crystal & space group & case & expt. & theory & remark & result \\
\hline
LaPb2NbO6 & Amm2 & - & - & DFT (PBEsol) & - & calculated E$_{gap}$ 2.43 eV \\
AlMo & Cmmm, no. 65 & +4.5% uniaxial strain along [100] & - & DFT (PBEsol) & doubtful & ⟨v$_F$⟩ 6.038 10⁵ m/s; strain energy 15.74 meV/atom \\
ZnSnO$_2$ & P4mm, no. 99 & - & - & r²SCAN+rVV10 & - & a-axis length 3.820 angstrom; theoretical density 5.382 g/cm^3; avg. NN distance r$_{NN}$ 2.044 angstrom \\
GeSi$_2$O$_6$ & C222, no. 21 & -1.5% uniaxial strain along [001] & - & DFT (PBE) & - & calculated E$_{gap}$ 4.86 eV \\
Ti$_6$BC$_3$ & Amm2, no. 38 & - & - & PET-OMat-S (machine-learned potential) & - & heat of formation -0.54 eV per atom \\
SiPbN2F2 & Cmmm & at 7.5 GPa & - & DFT (PBE) & doubtful & density of states within about 0.2 eV of the Fermi energy 0.529 states/eV per atom \\
ZnCdMgO$_3$ & P3m1, no. 156 & -3% biaxial strain in the (0001) plane, other dimensions held & - & DFT (PBEsol) & - & avg. NN distance r$_{NN}$ 2.120 angstrom; minimum first-shell distance around Mg 2.071 angstrom; maximum first-shell Mg–neighbour separation r$_{max}$ 2.087 angstrom \\
HZO & P-4m2, no. 115 & - & - & GW (G0W0@LDA) & - & calculated direct gap E$_g$,dir 6.188 eV \\
gamma-TiCu & P4/nmm & at 3 GPa & - & DFT (PBE) & without LO-TO splitting & highest Γ-point phonon frequency 307 cm⁻¹ \\
Al$_6$AgCo$_3$Pt$_2$ & P-3m1, no. 164 & - & - & revPBE & - & magnetic moment 0.14 μ_B/atom \\
NbV4Si3 & I4/mcm & +1.2% biaxial strain in the (001) plane & - & DFT (r2SCAN) & - & density of states within about 0.4 eV of the Fermi energy 0.701 states/eV per atom; average of the two in-plane principal stresses (tension taken as positive) 5.246 GPa \\
LaGa2 & P6/mmm & +0.75% biaxial strain in the (0001) plane & - & PET-OMat-S (machine-learned potential) & - & lowest Γ-point phonon frequency excluding acoustic modes (imaginary reported as negative) 44.18 cm⁻¹ \\
Co$_6$MoTa & P4/mmm, no. 123 & +1.5% biaxial strain in the (001) plane & - & DFT (PBE) & - & lattice strain perpendicular to the (001) planes -1.381 % \\
Na3OI & Pm-3m & +2.4% biaxial strain in the (001) plane, other dimensions held & - & GW (G0W0@PBE) & - & calculated direct gap E$_g$,dir 2.966 eV \\
Al$_2$TeSe & R3m, no. 160 & - & - & MACE-MPA-0+D3(BJ) (machine-learned potential) & - & C44 11.93 GPa; Poisson's ratio (Voigt–Reuss–Hill average) 0.268 \\
NiPtCoFe & Pmm2, no. 25 & -0.8% uniaxial strain along [010] & - & DFT (PBE) & - & calculated E$_{gap}$ 0.00 eV \\
Ti & P6/mmm & - & Ti (P63/mmc): volume = 17.64 Å³/atom (diffraction) & DFT (r2SCAN) & - & cell volume per atom 17.0 Å³ per atom \\
InSc$_2$N$_3$ & I4/mmm, no. 139 & -2.25% uniaxial strain along [001], other dimensions held & - & SevenNet-0 (machine-learned potential) & - & lowest Γ-point phonon frequency excluding acoustic modes (imaginary reported as negative) 141.2 cm⁻¹ \\
epsilon-Hf$_3$N$_2$ & - & +2% biaxial strain in the (0001) plane & - & DFT (PBEsol) & - & density of states within about 0.2 eV of the Fermi energy 0.332 states/eV per atom; strain energy 14.37 meV/atom; average of the two in-plane principal stresses (tension taken as positive) 8.109 GPa \\
Al$_2$Ga$_4$Sb$_2$PN$_3$ & Pm, no. 6 & +1.6% uniaxial strain along [001] & - & DFT (PBEsol) & doubtful & strain energy 1.673 meV/atom \\
L12 Pd$_3$Sc & Pm-3m, no. 221 & - & volume = 15.50 Å³/atom (diffraction) & revPBE & - & cell volume per atom 16.4 Å³ per atom \\
TiGe$_3$O$_8$ & C2/m, no. 12 & - & - & DFT (PBEsol) & - & directional harmonic mean hole mass ⟨1/m$_h$*⟩⁻¹ 1.437 m₀ \\
ZnMgO$_2$ & R3m, no. 160 & +1.6% biaxial strain in the (0001) plane, other dimensions held & - & DFT (PBEsol) & - & strain energy 5.464 meV/atom; average of the two in-plane principal stresses (tension taken as positive) 4.776 GPa \\
HfCoSi & F-43m & -1.5% biaxial strain in the (110) plane & - & DFT-LDA & - & magnetic moment 0.13 μ_B/atom \\
SnTaSe$_4$ & P2/m, no. 10 & - & - & PBE+D3(BJ) & - & cell volume per atom 24.2 Å³ per atom \\
MgCdSn2O6 & Pmn21 & -0.75% biaxial strain in the (001) plane & - & DFT (PBEsol) & - & a-axis length 7.771 angstrom; cell parameter along the b axis 5.484 angstrom; c lattice constant 5.409 angstrom; theoretical density 6.774 g/cm^3; avg. NN distance r$_{NN}$ 2.078 angstrom; minimum first-shell distance around O 2.047 angstrom \\
MgNaSb & P4/nmm, no. 129 & - & - & DFT (PBE) & doubtful & ⟨ε$_∞$⟩ 9.494; long-wavelength refractive index n$_∞$ averaged over polarisation directions 3.081 \\
NaCl-type cesium fluoride & - & - & static permittivity = 8.08 (NaCl structure, 300 K) & DFT (r2SCAN) & - & static dielectric constant 8.4 \\
h-scandium nitride & P6$_3$/mmc, no. 194 & - & ScN (Fm-3m): volume = 10.94 Å³/atom (diffraction) & DFT (r2SCAN) & - & cell volume per atom 13.5 Å³ per atom \\
1T-SnSe2 & P-3m1 & +1% uniaxial strain along [1-100] & - & PBE+D3(BJ) & - & strain energy 0.657 meV/atom; uniaxial stress σ (positive in tension) 0.878 GPa \\
MoW$_3$Si$_8$ & P2/m, no. 10 & - & - & PET-MAD-S 1.6 (machine-learned potential) & - & lowest Γ-point phonon frequency excluding acoustic modes (imaginary reported as negative) 143.9 cm⁻¹ \\
Al$_8$CuNi$_6$Pt & Pmmm, no. 47 & -0.5% uniaxial strain along [001] & - & DFT-LDA & - & density of states within about 0.4 eV of the Fermi energy 0.341 states/eV per atom; strain energy 0.041 meV/atom; uniaxial stress σ (positive in tension) -0.340 GPa \\